Computed values

Task: estimate the SevenNet-l3i5 (machine-learned potential) result for monoclinic CaRuPb2O6 (P21/c).
Answer: bulk modulus B 103 GPa

Q: What does DFT-r2SCAN give for Ba3RuSb2O6 (P-3m1)?
A: The mean atomic volume is 17.1 Å3/atom.

Q: What does rev-vdW-DF2 give for a sheet of rhombohedral InSbO3 (R-3) (1 layer)?
A: The mh* (harmonic average over directions) is 1.844 m0.

Q: What does DFT (LDA) give for a (11-20)-oriented surface of hexagonal Ir3Zn (P-6m2) (4.1 Å film)?
A: The E_vac − EF is 4.73 eV.

Task: estimate the DFT-r2SCAN result for the (11-20) surface of Zr2GaC (R3m) (9.9 Å film).
Answer: E_vac − EF 2.74 eV

Q: What does rev-vdW-DF2 give for a neutral sulfur self-interstitial in hexagonal TaW3S2Se6 (P-6m2) (48-atom cell)?
A: The DOS near EF (about ±0.4 eV) is 0.188 states/eV per atom.

Task: estimate the PET-OMat-S (machine-learned potential) result for monoclinic BaSr2Mg2As4 (C2/m).
Answer: VRH shear modulus G 24.45 GPa, Hill-averaged Young's modulus 61.32 GPa, ω_max(Γ) of the simulation cell 271.8 cm⁻¹, enthalpy of mixing ΔH_mix from the C2/m end members Ba3Mg2As4 and Sr3Mg2As4 21.92 meV atom⁻¹, ν (Hill average) 0.254 and isotropic aggregate VP 4.144 km s⁻¹

Q: What does DFT-r2SCAN give for a neutral N vacancy in Ti5Al2CN2 (R-3m) (40-atom cell, from the pure elements)?
A: The ΔEf is 3.96 eV.

Q: What does HSE06+D3 give for monoclinic ordered In1.5Ga0.5Te5 (Cm)?
A: The mean atomic volume is 34.9 Å3/atom.

Q: What does DFT-PBEsol give for a niobium dopant on a hafnium site in trigonal HfZr2MoN4 (P3m1) (1 in 4)?
A: The DOS near EF (about ±0.4 eV) is 0.471 states/eV per atom.

Q: What does DFT-r2SCAN give for trigonal In3Al3PSb5 (P3m1)?
A: The calculated electronic gap between occupied and empty levels is 0.031 eV.

Q: What does DFT-PBEsol give for a neutral vacancy on the magnesium sublattice (next to 4 Mg and 4 Zn) in cubic Mg2ScZn (F-43m) (32-atom cell)?
A: The DOS near EF (about ±0.4 eV) is 0.446 states/eV per atom.

Q: What does BEEF-vdW give for a (110)-oriented surface of tetragonal HfPd5In4 (P4/mmm) (4.7 Å film)?
A: The calculated energy gap is 0.00 eV.

Q: What does DFT-HSE06 give for a (11-20)-oriented surface of hexagonal V4SnC2Se (P-6m2) (7.7 Å film)?
A: The calculated energy gap is 0.00 eV.

Q: What does DFT-r2SCAN give for Hf4B3C (Pm-3m)?
A: The DOS near EF (about ±0.4 eV) is 0.430 states/eV per atom.

Task: estimate the DFT-PBEsol result for a (10-10)-oriented surface of trigonal AgMnSe2 (P-3m1) (9.8 Å film).
Answer: surface energy 0.45 J/m²

Q: What does rVV10 give for Zr2TiSe6 (P-31m)?
A: The DOS near EF (about ±0.2 eV) is 0.149 states/eV per atom, the VRH shear modulus G is 22.16 GPa, the Hill-averaged Young's modulus is 55.19 GPa, the stiffness matrix element C11 is 104.8 GPa, the stiffness matrix element C12 is 25.36 GPa and the stiffness matrix element C13 is 13.12 GPa.

Task: estimate the HSEsol result for a neutral vacancy on the thallium sublattice (10-fold site) in orthorhombic Sr5Tl3 (Fmmm) (32-atom cell).
Answer: DOS near EF (about ±0.4 eV) 0.889 states/eV per atom

Q: What does DFT-r2SCAN give for a copper dopant on a platinum site (12-fold site) in tetragonal CaPt7Bi2P2 (I4/mmm) (1 in 14)?
A: The energy of substitution is 0.92 eV.

Task: estimate the DFT-PBEsol result for a (110) film of WRh8 (about 11 Å thick ({100} on the underlying cubic axes), with Pt for the outermost Rh).
Answer: DOS near EF (about ±0.2 eV) 0.945 states/eV per atom

Task: estimate the r²SCAN+rVV10 result for a neutral platinum self-interstitial in trigonal TiPt3Si6 (P3m1) (30-atom cell, from the pure elements) (remark: doubtful: it includes the strain energy of another functional's geometry).
Answer: ΔEf -0.48 eV

Task: estimate the DFT-r2SCAN result for a (010)-oriented surface of monoclinic FeCo6Ga3 (P21/m) (4.0 Å film).
Answer: DOS near EF (about ±0.2 eV) 0.638 states/eV per atom, electron spin polarization in an energy window around EF -33.07 % and largest on-site spin moment 3.083 μB

Task: estimate the optB88-vdW result for S substituting for C in LuB2C (Pbam) (1 in 8) (remark: doubtful: it includes the strain energy of another functional's geometry).
Answer: energy of substitution 1.66 eV

Task: estimate the DFT-r2SCAN result for the (10-11) surface of MgPd3Au3 (P63/m) (7.6 Å film).
Answer: E_vac − EF 4.51 eV

Q: What does HSEsol give for a (001)-oriented surface of orthorhombic Mg8PdAu2 (Immm) (12.5 Å film)?
A: The DOS near EF (about ±0.2 eV) is 0.327 states/eV per atom.

Task: estimate the DFT-PBEsol result for a (001)-oriented surface of orthorhombic HfPdAu2 (Pmmn) (5.0 Å film) (remark: doubtful).
Answer: E_vac − EF 4.74 eV

Q: What does GAM give for the (11-20) surface of LaZnSi (P-6m2) (4.2 Å film) (remark: doubtful: it includes the strain energy of another functional's geometry)?
A: The surface energy is 1.04 J/m².

Q: What does DFT-PBEsol give for Sc substituting for Sn in ilmenite-type ZnSnO3 (R-3) (12.5% Sc)?
A: The calculated maximum gap around the Fermi energy is 1.637 eV and the calculated electronic gap between occupied and empty levels is 0.000 eV.
In experiments on undoped ZnSnO3 (R-3), the optical gap is 3.7 eV (at an unstated temperature, by optical absorption).

Task: estimate the DFT-r2SCAN result for a (10-10)-oriented surface of hexagonal LaCuGa (P-62m) (6.1 Å film).
Answer: E_vac − EF 2.53 eV

Task: estimate the r²SCAN+rVV10 result for rhombohedral Ca4Au2Ge (R-3m) (remark: doubtful: it includes the strain energy of another functional's geometry).
Answer: ΔEf -0.69 eV atom⁻¹

Q: What does DFT-HSE06 give for a gold dopant on a copper site (site 2 of 2) in tetragonal PtCu3 (I4/mmm) (1 in 24)?
A: The energy of substitution is 0.35 eV.

Q: What does SevenNet-0 (machine-learned potential) give for tetragonal SrIrGe3 (I4mm)?
A: The mean atomic volume is 21.0 Å3/atom.